Calculated properties

Calculations on ordered Cd$_{0.8}$Hg$_{0.2}$S (R3m, rhombohedral) (at 8 GPa) with r2SCAN yield a volume of 23 Å3/atom.
Calculations on Mo$_2$N (R$\bar{3}$m, rhombohedral) (at 4 GPa) with r2SCAN yield a volume of 12 Å3/atom. In experiments on Mo2N (I41/amd) at ambient pressure, the volume is 11.76 Å³/atom (diffraction).